Simulation summary

| Formula | Space group | System | Method | Remark | Result | measured |
|---|---|---|---|---|---|---|
| Hf3ZrO8 | I-42m | on the lattice of Hf3TiO8 | GGA-PBE | doubtful | hole effective mass (harmonic mean over directions) 1.240 mₑ | - |
| 1T-hafnium(IV) sulfide | - | - | PBE+D3(BJ) | - | lowest zone-center optical phonon frequency (negative if imaginary) 152.0 1/cm; average high-frequency dielectric constant 9.033; static refractive index n(0) averaged over directions 3.006 | electronic permittivity = 6.2 (in the basal plane), refractive index = 2.49 |
| ordered InP0.5Sb0.5 | P3m1 | - | revTPSS | - | formation enthalpy -0.04 eV per atom | - |
| ordered Hf0.5Ti0.5O2 | P4/nbm | initially P4/nbm | PW91 | - | formation enthalpy -3.35 eV per atom | HfTiO4 (orthorhombic alpha-PbO2 type, disordered, Pbcn): formation enthalpy = -2034 kJ/mol (powder, 298 K, oxide-melt solution calorimetry with tabulated oxide enthalpies) |
| ordered Cs1.5K0.5AgSb | Pm | - | GGA-PBE | - | mean distance d_avg of the 2 nearest atoms from the Sb site 2.720 Å | - |
| β-gallium monoselenide | - | - | LDA | - | calculated smallest direct gap 0.811 eV | smallest direct gap = 1.97 eV (powder, diffuse reflectance) |
| ordered Sn0.5Ge0.5S1.5Se0.5 | Ima2 | +1.5% equibiaxial strain in (001) | GGA-PBEsol | - | calculated electronic band gap 0.00 eV | - |
| WLa2S6 | R-3 | - | PET-OMAD-S (machine-learned potential) | - | modulus of rigidity (Hill average) 11.13 GPa; Young's modulus (Voigt–Reuss–Hill average) 29.57 GPa; second-order elastic constant C11 61.84 GPa; second-order elastic constant C12 40.76 GPa; second-order elastic constant C13 15.82 GPa; second-order elastic constant C33 27.22 GPa | - |
| Ti2ScKO6 | Amm2 | - | MACE-MPA-0+D3(BJ) (machine-learned potential) | - | V/N 11.9 Å3/atom | - |
| NaLaZr2O6 | I-42m | - | HSE06@PBE | - | calculated electronic band gap 5.73 eV | - |
| Cd13Fe | C2/m | -1.5% uniaxial strain parallel to [010] | PET-OMat-S (machine-learned potential) | - | V/N 21.7 Å3/atom | - |
| SiC | R-3m | - | PET-MAD-S 1.6 (machine-learned potential) | doubtful: it includes the strain energy of another functional's geometry | formation enthalpy 0.52 eV per atom | SiC (phase not stated): formation enthalpy = -15 kcal/mol (298 K) |
| GaAl2P3 | P3m1 | -2.4% biaxial strain in the (0001) plane | r²SCAN | without LO-TO splitting | top zone-centre optical mode 463 1/cm | - |
| CdZn4MgTe6 | C2 | - | PBE0@PBE | - | calculated electronic band gap 2.84 eV | - |
| MoTaN2 | P6_3/mmc | +0.75% equibiaxial strain in (10-10) | MACE-MPA-0 (machine-learned potential) | - | V/N 10.7 Å3/atom | - |
| RuOsAs4 | P2/m | -1.5% uniaxial strain parallel to [001] | GGA-PBE | - | largest As–ligand distance in the first coordination shell 2.511 Å; mean transverse strain ε_trans 0.280 % | - |